AsIn$_3$Sb$_2$ (P3m1) by PBE+D3(BJ) => average volume per atom 33.1 Å³/atom
F$_2$LiN$_2$Sc (P2$_1$/c) by GGA-PBE => D(E) averaged from about 0.4 eV below to about 0.4 eV above E$_F$ 0.411 states/eV per atom
PtTe2 (P-3m1) by rev-vdW-DF2 => frequency of the lowest Γ-point optical mode (negative values denote imaginary frequencies) 100.2 cm^-1
Mo2GeSi3 (Amm2), +0.8% uniaxial strain along [100] by r²SCAN => D(E) averaged from about 0.2 eV below to about 0.2 eV above E$_F$ 0.072 states/eV per atom, energy relative to the unstrained structure 1.127 meV atom⁻¹, applied uniaxial stress (σ > 0 for tension) 3.328 GPa
AlGa$_5$N$_6$ (P3m1), -2.4% biaxial strain in the (0001) plane by GFN1-xTB (tight binding) => energy relative to the unstrained structure 10.38 meV atom⁻¹, mean in-plane normal stress in the tension-positive convention -5.591 GPa
8H-SiC (P63mc), -0.75% uniaxial strain along [11-20] by optB86b-vdW => calculated minimum direct band gap 2.860 eV; vs expt.: unstrained SiC (cubic, F-43m): smallest direct gap = 6.0 eV (300 K)
AlCNbTi (P$\bar{3}$m1), +1.5% biaxial strain in the (0001) plane, other dimensions held by GGA-PBE => D(E) averaged from about 0.2 eV below to about 0.2 eV above E$_F$ 0.321 states/eV per atom
HgLiNaTe$_2$ (P$\bar{4}$m2) by WC => effective mass of electrons 0.06 m_0
ZnSiN2 (P3m1) by r²SCAN => effective mass of electrons 0.24 m_0
NbS$_5$Ta (I4mm) by r²SCAN => E$_{form}$ -0.62 eV per atom
P$_3$Sn (R$\bar{3}$m), +1.5% uniaxial strain along [0001] by GGA-PBE => average volume per atom 21.8 Å³/atom; vs expt.: unstrained P3Sn (R-3m): volume = 20.65 Å³/atom (diffraction)
ReTe$_4$W (P$\bar{6}$m2), at 3 GPa by r²SCAN => D(E) averaged from about 0.2 eV below to about 0.2 eV above E$_F$ 0.584 states/eV per atom
Ni4MgGe (P-6m2), at 15 GPa by vdW-DF => D(E) averaged from about 0.2 eV below to about 0.2 eV above E$_F$ 0.620 states/eV per atom
ordered ZnS$_{0.2}$Se$_{0.8}$ (R3m), -0.5% biaxial strain in the (0001) plane by WC => hole effective mass (harmonic mean over directions) 0.269 m_0, energy relative to the unstrained structure 0.392 meV atom⁻¹, mean in-plane normal stress in the tension-positive convention -0.646 GPa
PbSe (Fm$\bar{3}$m), on the lattice of CaSe by GGA-PBE => nearest-neighbor distance averaged over all atoms 2.979 Å, avg. NN distance at the Pb site (6 neighbors) 2.979 Å
Hf$_2$O$_8$TiV (Cm), -2.25% uniaxial strain along [001] by mBJ => largest single-site spin moment (m$_{max}$) 0.922 Bohr magnetons